ordered AlP0.5As0.5 (No. 156) by LDA -> bulk modulus 82 GPa
BN (P-6m2) by LDA -> bulk modulus 144 GPa [experiment: BN (zinc blende, F-43m): bulk modulus 400 GPa (Brillouin scattering)]
GaNbCGe (No. 156) by MACE-MPA-0 (machine-learned potential) -> bulk modulus 69 GPa
B3N2P (No. 8) by GFN1-xTB (tight binding) -> bulk modulus 174 GPa
NaLaSn2O6 (No. 225), at 12 GPa by r2SCAN -> bulk modulus 229 GPa
RbBiF4 (No. 166) by LDA -> bulk modulus 62 GPa
NbWCo4 (No. 187) by PET-OMat-S (machine-learned potential) -> bulk modulus 215 GPa
ordered In0.2Ga0.8As (No. 82) by PBEsol -> bulk modulus 66 GPa
V2SiN2S2 (No. 187) by MACE-MPA-0 (machine-learned potential) -> bulk modulus 156 GPa
Cu (No. 225) by RPBE -> bulk modulus 124 GPa [experiment: bulk modulus 140 GPa (293 K, soft)]
B2 ScCd (No. 221) by PBE -> bulk modulus 67 GPa
Ge3C5 (No. 215) by GFN1-xTB (tight binding) -> bulk modulus 215 GPa
PbGe3Si2N8 (No. 5) by PET-MAD-S 1.6 (machine-learned potential) -> bulk modulus 202 GPa
ScPb2SbO6 (No. 123) by MACE-MPA-0 (machine-learned potential) -> bulk modulus 142 GPa
Ga3PAs2 (No. 156) by PBEsol -> bulk modulus 74 GPa
Cd3BN3 (No. 123) by SevenNet-0 (machine-learned potential) -> bulk modulus 101 GPa
VMnB4 (No. 47) by PET-OMat-S (machine-learned potential) -> bulk modulus 278 GPa
ordered Hg0.5Mg0.5S0.75Se0.25 (No. 156) by SevenNet-l3i5 (machine-learned potential) -> bulk modulus 48 GPa
SrSeO3 (No. 11) by r2SCAN+rVV10 -> bulk modulus 63 GPa
Sr2PbTiO6 (P4mm) by SevenNet-0 (machine-learned potential) (remark: doubtful: it relaxed to a cell whose proportions differ from the given one's by over 8%) -> bulk modulus 72 GPa
Sn (Pm-3m) by PBE -> bulk modulus 45 GPa [experiment: Sn (I41/amd): bulk modulus 53 GPa]
MnCoNi6 (No. 25) by MEAM (force field) -> bulk modulus 187 GPa
WSiC2 (P63mc) by PET-OMat-S (machine-learned potential) -> bulk modulus 216 GPa
YAlO3 (No. 9) by MACE-MPA-0 (machine-learned potential) -> bulk modulus 70 GPa [experiment: YAlO3 (GdFeO3-type perovskite, Pnma): bulk modulus 192 GPa (isothermal, from high-pressure compression)]